Computed values

AgScTe2 (space group P3m1) / HSE06 hybrid DFT / calculated band gap: 1.23 eV
I6InNb (space group R-3) / r2SCAN+rVV10 / largest atomic moment: 1.21 μB / magnetisation: 0.00 T / lead of parallel spins over the best other order: -44 meV per magnetic atom
Lu5NaS8 (space group P2/m) / r2SCAN meta-GGA / density: 5.89 g/cm³ / cohesive energy: 5.54 eV/atom
Ca(SH)Br (space group P63mc) / r2SCAN+rVV10 / formation energy: -1.52 eV per atom
HORb (space group P31) / r2SCAN meta-GGA / formation energy: -1.36 eV per atom; vs experiment: HORb (P21/m): formation enthalpy -418.2 kJ/mol (298.15 K)
magnesite (CMgO3) / HSE06 hybrid DFT / volume: 9.3 Å³ per atom; vs experiment: volume 9.30 Å³/atom (diffraction)
1T-PtSe2 (space group P-3m1) / DFT (PBEsol) / volume: 19.9 Å³ per atom; vs experiment: volume 20.18 Å³/atom (diffraction)
GaH4Na (space group Ama2) / r2SCAN meta-GGA / formation energy: -0.16 eV per atom
Cl6K2MnNi (space group P4/mbm), transition: Néel / r2SCAN+U+rVV10 fit to orders, Monte Carlo / Néel temperature by the fit to orders: 253 K
Ag2Pb3Se4 (space group R-3m) / HSE06 hybrid DFT / calculated band gap: 0.94 eV
AgCuK2O4 (space group Immm) / HSE06 hybrid DFT / calculated least direct gap: 3.06 eV
PtSnTh (space group F-43m) / DFT (PBE) / formation energy: -1.06 eV per atom
RhRu2V (space group Cmcm) / r2SCAN meta-GGA / shear modulus: 134 GPa / Young's modulus: 347 GPa
Fe3Al2Cr3O12 (space group R3) / r2SCAN meta-GGA / shear modulus: 111 GPa / Young's modulus: 288 GPa
AgSbTe2 (space group Fd-3m) / r2SCAN meta-GGA / volume: 28.4 Å³ per atom; vs experiment: AgSbTe2 (P4/mmm): volume 27.91 Å³/atom (293 K, diffraction)
U2ReH6 (space group Fm-3m) / DFT (PBE) / largest atomic moment: 2.42 μB / magnetisation: 0.83 T / size of the spin polarisation at Fermi level: 36 % / lead of parallel spins over the best other order: 106 meV per magnetic atom
N2PbSi (space group Pna21) / r2SCAN meta-GGA / volume: 13.5 Å³ per atom
Al8Mn4Nd (space group I4/mmm) / r2SCAN meta-GGA / density: 4.67 g/cm³ / energy above competing phases: 9 meV/atom / states at Fermi level: 0.32 per eV per atom
CaNiSb (space group F-43m) / r2SCAN meta-GGA / magnetic moment: 0.00 μB per atom
BrY (space group P21/m) / r2SCAN+D4 / density: 4.64 g/cm³ / energy above competing phases: 39 meV/atom / states at Fermi level: 0.33 per eV per atom
O4RaSnSr (space group P4/nmm) / TASK / calculated excess of the least direct gap over the band gap in TASK: 0.31 eV
NaNi3GeS2 (space group R-3m) / r2SCAN+rVV10 / density: 4.82 g/cm³ / energy above competing phases: 125 meV/atom / cohesive energy: 4.22 eV/atom / states at Fermi level: 0.18 per eV per atom
FeSi2Tb (space group Cmcm), spin polarization neglected / DFT (PBE) / volume: 16.6 Å³ per atom
Au2Ga2Sb (space group P63/mmc) / r2SCAN meta-GGA / magnetic moment: 0.00 μB per atom